First-principles data

compound	symmetry	system	method	result	experimental value
delafossite PdCoO2	R-3m	(11-20) surface, 5.6 Å film	PBEsol	magnetic moment 0.22 μB per atom	-
K3NaMo2O8	P-3m1, #164	N incorporated on the O sublattice (3-fold site), 1 in every 24 substituted	r2SCAN	net spin moment of the cell 1 μB; largest spin moment on one atom 0.617 μB	-
ZnS	Cm, #8	-	HSE06	volume 19.9 Å³ per atom	ZnS (8-layer polytype, P63mc): volume 19.71 Å³/atom (diffraction)
ordered In0.2Al0.8P	I-4, #82	(100) slab, 8.8 Å thick film	r2SCAN	surface energy 1.66 J/m²	-
CoCuAl5	R3m, #160	(11-20) slab, 5.6 Å thick film	r2SCAN	mean distance to the nearest neighbour 2.481 Å; distance between the film's outermost nuclei 4.307 Å; shortest distance between two atoms 2.373 Å	-
BeZnHg3Te5	Pm, #6	-	HSE06	theoretical band gap 0.78 eV	-
YHBrI	P6_3mc, #186	ultrathin sheet, 2 monolayers	HSE06+D3	theoretical band gap 4.18 eV	-
RbVOI4	C2/m, #12	-	r²SCAN+D3(BJ)	magnetic moment 0.16 μB per atom	-